Ga-III in I4/mmm
functional: HSE
mean atomic volume: 18.5 Å³/atom
experiment: Ga (Cmcm): volume 18.63 Å³/atom (220 K, diffraction)

ordered ZnTe0.75Se0.25 in I4mm, No. 107
functional: TASK
calculated energy band gap: 1.75 eV

lithium orthotantalate (Li3TaO4) in C2/m, No. 12
functional: SevenNet-l3i5 (machine-learned potential)
enthalpy of formation: -2.45 eV/atom

Sn4Zn3AgBa2 in P-4m2, No. 115, neutral tin vacancy (V_Sn) (site 3 of 3), 30-atom cell, chemical potentials of the pure elements
functional: GGA-PBEsol
formation energy E_f: 1.86 eV

AlTiZrSc in P4/nmm, No. 129, neutral zirconium vacancy (V_Zr), 32-atom supercell
functional: HISS
density of states N(E) averaged over approximately E_F ± 0.4 eV: 0.757 states/eV per atom

CuPt3Co3 in R3m, No. 160, iron incorporated on the cobalt sublattice (Fe_Co) (site 1 of 3), dopant: Fe, 16.7%
functional: r²SCAN
density of states N(E) averaged over approximately E_F ± 0.4 eV: 0.834 states/eV per atom
spin polarisation near the Fermi level: -60.37 %
total magnetization of the cell: 14.9 μ_B
highest spin moment of any atom: 3.147 μ_B

Pd3Mg4 in R-3, No. 148, copper incorporated on the palladium sublattice (Cu_Pd), substitution level 1/12
functional: GGA-PBEsol
substitution energy: 1.28 eV

Zn2Hg2Cd3S7 in Cm, No. 8, aluminum incorporated on the mercury sublattice (Al_Hg) (site 1 of 2), substitution level 1/6
functional: HSE
remark: doubtful: it includes the strain energy of another functional's geometry
substitution energy: -1.53 eV

MoW2Ta in P4/mmm, No. 123, niobium incorporated on the tantalum sublattice (Nb_Ta), substitution level 1/8
functional: optB88-vdW
remark: doubtful: it includes the strain energy of another functional's geometry
substitution energy: 0.18 eV

AgPt2S4 in I4_1/amd, No. 141, tellurium incorporated on the sulfur sublattice (Te_S), substitution level 1/16
functional: GGA-PBEsol
substitution energy: 0.35 eV

NaC2O2 in P21/c, K substituting for Na, 1 in 8
functional: revPBE0
calculated maximum bandgap in the neighbourhood of the Fermi energy: 4.838 eV
calculated energy gap between occupied and unoccupied states: 4.838 eV

Al4AgCoRu2 in R-3m, No. 166
functional: r²SCAN
density of states N(E) averaged over approximately E_F ± 0.4 eV: 0.393 states/eV per atom

NiMn5(10-10) surface in P-62m, No. 189, 3.7 Å thick layer
functional: PBEsol+DMFT
maximum PM-phase persistent d-shell moment: 2.254 μ_B
maximum equal-time d-shell moment: 2.863 μ_B

RuBa2LiO6 in Fm-3m, No. 225
functional: r²SCAN
cell length a: 8.061 Å
calculated density: 6.069 g/cm³
mean nearest-neighbor separation: 2.105 Å
shortest interatomic contact: 1.886 Å

Ni3Mn(100) surface in I4/mmm, No. 139, 5.3 Å thick layer
functional: GGA-PBEsol
mean nearest-neighbor separation: 2.430 Å
slab thickness between the outermost nuclei: 3.617 Å
shortest interatomic contact: 2.403 Å

rock salt gallium nitride(110) surface in Fm-3m, No. 225, 13.4 Å thick layer
functional: HSE
EA: 4.21 eV
experiment: GaN (P63mc): electron affinity 4.06 eV (approximate)

Au7In2Ga2 in C2/m
functional: r²SCAN
remark: doubtful: it relaxed to a cell whose proportions differ from the given one's by over 8%
density of states N(E) averaged over approximately E_F ± 0.4 eV: 0.247 states/eV per atom
shear modulus (VRH average): 22.68 GPa
modulus of elasticity (Hill average): 62.85 GPa
isotropic Poisson ratio (VRH): 0.386
speed of sound (longitudinal, polycrystalline): 3.040 km/s
aggregate shear-wave velocity V_S: 1.310 km/s

Ni5Mn2Si in Pbam, No. 55, molybdenum incorporated on the manganese sublattice (Mo_Mn), substitution level 1/8
functional: r²SCAN
substitution energy: 1.45 eV

NiCoZr2Sb2(110) surface in I-42d, No. 122, 4.3 Å thick layer
functional: BEEF-vdW
density of states N(E) averaged over approximately E_F ± 0.2 eV: 1.450 states/eV per atom

GaInSTe in P-6m2, No. 187, phosphorus incorporated on the tellurium sublattice (P_Te), substitution level 1/8
functional: vdW-DF2
substitution energy: 0.82 eV

Nb3TaHf2C6 in P-3m1, No. 164, neutral niobium vacancy (V_Nb) (site 2 of 2), 48-atom cell, chemical potentials of the pure elements
functional: vdW-DF3-opt2
remark: doubtful: it includes the strain energy of another functional's geometry
formation energy E_f: 5.23 eV

potassium hexafluoroiridate(V) (KIrF6) in R-3m, No. 166, (11-20) slab, 3.8 Å thick layer
functional: HSE
net magnetic moment μ: 0.25 μB/atom

Al2O3 in P63/mmc, (10-10) surface, 7.8 Å film
functional: HSE
mean nearest-neighbor separation: 1.816 Å
slab thickness between the outermost nuclei: 6.819 Å
shortest interatomic contact: 1.691 Å

AgW(100) surface in Cmme, No. 67, 6.3 Å thick layer
functional: r²SCAN+SOC
work function Φ: 4.06 eV

HfS2 in R-3m, sheet, 1 layer
functional: LDA
EA: 5.38 eV

InAuSb in P3m1, No. 156
functional: PET-OMAD-S (machine-learned potential)
shear modulus (VRH average): 7.91 GPa
modulus of elasticity (Hill average): 22.70 GPa
second-order elastic constant C11: 68.95 GPa
second-order elastic constant C12: 47.97 GPa
second-order elastic constant C13: 60.24 GPa
second-order elastic constant C33: 66.79 GPa

nickel carbide (Ni3C) in R-3c, No. 167, iridium incorporated on the nickel sublattice (Ir_Ni), substitution level 1/24
functional: GGA-PBEsol
density of states N(E) averaged over approximately E_F ± 0.4 eV: 0.628 states/eV per atom

orthorhombic VSmO3(001) surface, 5.4 Å thick layer
functional: PBEsol+SOC
work function Φ: 3.39 eV

WHfO4(100) surface in I4_1md, No. 109, 10.2 Å thick layer
functional: r²SCAN
mean nearest-neighbor separation: 1.953 Å
slab thickness between the outermost nuclei: 9.443 Å
shortest interatomic contact: 1.810 Å

Hf8C3N3S2 in P-3m1, neutral Hf vacancy (next to 6 N), 48-atom cell, from the pure elements
functional: GGA-PBEsol
formation energy E_f: 2.52 eV

Zn7Pt4Ca3 in P-1, No. 2, cadmium incorporated on the zinc sublattice (Cd_Zn) (next to 3 Pt and 5 Zn), substitution level 1/14
functional: GGA-PBEsol
substitution energy: 0.27 eV

SiSSe in P2_1/c, No. 14
functional: r²SCAN+D3(BJ)
mean atomic volume: 24.9 Å³/atom